Computed values

PBEsol run on O8PbSiSn2 [No. 65] finished: arithmetic mean of the Voigt and Reuss shear moduli = 90.22 GPa, aggregate Young's modulus Y (VRH) = 234.2 GPa, isotropic Poisson ratio (VRH) = 0.298, v_L (polycrystal) = 6.564 km s⁻¹, shear sound speed (polycrystalline) = 3.521 km s⁻¹
PBEsol run on Cs2Se4TlV [No. 121] finished: electron effective mass m* = 1.28 m₀
r²SCAN run on TiPd3 [I4/mmm] finished: formation energy from the elements = -0.63 eV per atom; vs experimental value: TiPd3 (P63/mmc): formation enthalpy = -260 kJ/mol, or -0.6737 eV/atom (powder, direct synthesis calorimetry)
PBEsol run on TaNbCu3Al3 [P4mm], +3% biaxial strain in the (001) plane finished: frequency of the lowest Γ-point optical mode (negative values denote imaginary frequencies) = 111.2 cm-1
HSEsol run on CdS2Sn [No. 12] finished: volume = 21.7 Å³ per atom
optPBE-vdW run on InSnTe3 [P-31m] finished: density of electronic states g(E) within roughly 0.2 eV on either side of the Fermi level = 0.112 states/eV per atom
HSE06 run on ordered AgAlS0.5Se1.5 [No. 5] finished: maximum zone-centre phonon frequency ω_max of the modelled cell = 419.1 cm-1
PET-OMAD-S (machine-learned potential) run on AlIn2N4Y [No. 25] finished: arithmetic mean of the Voigt and Reuss shear moduli = 46.47 GPa, aggregate Young's modulus Y (VRH) = 125.0 GPa, maximum zone-centre phonon frequency ω_max of the modelled cell = 665.9 cm-1, isotropic Poisson ratio (VRH) = 0.344, v_L (polycrystal) = 5.853 km s⁻¹, shear sound speed (polycrystalline) = 2.851 km s⁻¹
r²SCAN run on Al2CoCu [No. 123], at the lattice parameters of TiCuAl2 finished: magnetization M = 0.29 μ_B/atom
PBEsol run on Ba2Rh2Si5Ge [Amm2] finished: bulk modulus = 99 GPa
HISS run on AgCu2AsSe4 [I-42m] (remark: doubtful) finished: calculated VBM–CBM gap = 1.18 eV
r²SCAN run on Al3Ru2 [No. 139] finished: frequency of the lowest Γ-point optical mode (negative values denote imaginary frequencies) = 148.8 cm-1